S4SnSr2 [Ama2] was studied in BEEF-vdW, where its cell volume per atom equals 28.3 Å³ per atom. In the lab, it shows a volume of 26.61 Å³/atom (diffraction).
Ta2TiW [C2] was studied in DFT-PBEsol, where its cell volume per atom equals 16.7 Å³ per atom.
BaIrNiO6Sr [F-43m] was studied in AM05, where its cell volume per atom equals 12.3 Å³ per atom.
Within HISS, As2GaIn5Sb4 [C2] (+1.5% (001) biaxial strain) is found to have a cell volume per atom of 31.6 Å³ per atom.
Within DFT-r2SCAN, Bi4GeHg2Sn [I-4] is found to have a cell volume per atom of 36.8 Å³ per atom.
AgAl4Au4Sr2Zn [C2/m] (under 1 GPa) was studied in DFT-PBEsol, where its cell volume per atom equals 20.2 Å³ per atom.
Within DFT-PBEsol, GdNSn [P4/nmm] is found to have a cell volume per atom of 21.2 Å³ per atom.
Within DFT-r2SCAN, LiSSeTl [I212121] is found to have a cell volume per atom of 25.5 Å³ per atom.
GePdZr [P-62m] was studied in DFT-HSE06, where its cell volume per atom equals 17.1 Å³ per atom.
CdGeSe4Zn [I-4] (-1.2% uniaxial strain parallel to [100]) was studied in PET-MAD-S 1.6+D3(BJ) (machine-learned potential), where its cell volume per atom equals 25.0 Å³ per atom.
Cd2STe [Pmn21] was studied in DFT-r2SCAN, where its cell volume per atom equals 29.9 Å³ per atom.
Within DFT-r2SCAN, MoW [Cmme] is found to have a cell volume per atom of 15.8 Å³ per atom.
Within mBEEF, Cu2GaMg [Fm-3m] is found to have a cell volume per atom of 13.5 Å³ per atom.
Within SG4, AlAs6Ga3In2 [P-4m2] is found to have a cell volume per atom of 24.4 Å³ per atom.
La6OSTe4 [C2/m] was studied in DFT-PBEsol, where its cell volume per atom equals 28.1 Å³ per atom.
Within DFT-PBEsol, MnTiF6 [Fm-3m] (-1% uniaxial strain along [111]) is found to have a cell volume per atom of 15.4 Å³ per atom.